Simulation summary

r²SCAN+D3(BJ) predicts that trigonal ordered ZrS₁.₄Se₀.₆ [#156] (remark: doubtful: the gap is so narrow that the bands may be inverted) has a me* of 0.54 m_0. LAK predicts that trigonal PdTe₂ [#164] (cell parameters taken from NiTe₂) has a D(E) averaged from about 0.2 eV below to about 0.2 eV above EF of 0.456 states/eV per atom. RPBE gives AlScO3 [C2/m] a volume per atom of 12 Å³ per atom. In experiments on AlScO3 (Pnma), the volume is 9.30 Å³/atom (293 K, diffraction). DFT (LDA) gives orthorhombic Br₂CdI₂Mg [#25] a theoretical energy band gap of 2.0 eV.